r2SCAN+rVV10 run on CdVO3 in No. 62 finished: volume per atom = 13 Å3/atom [experimental value: volume 13.39 Å³/atom (diffraction)]
r2SCAN+rVV10 run on ZnBeTe2 in No. 122 finished: volume per atom = 25 Å3/atom
r²SCAN run on SrPt2As2 in No. 14 finished: volume per atom = 20 Å3/atom
r2SCAN+rVV10 run on La5Te7 in C2/m finished: volume per atom = 37 Å3/atom
r²SCAN run on BiInTa2O8 in No. 2 finished: volume per atom = 13 Å3/atom
HSE06+D3 run on BaSnTeO6 in No. 149 finished: volume per atom = 15 Å3/atom
r²SCAN run on Cu2HfIn in No. 225 finished: volume per atom = 16 Å3/atom
r²SCAN run on IrPt4 in No. 166 finished: volume per atom = 15 Å3/atom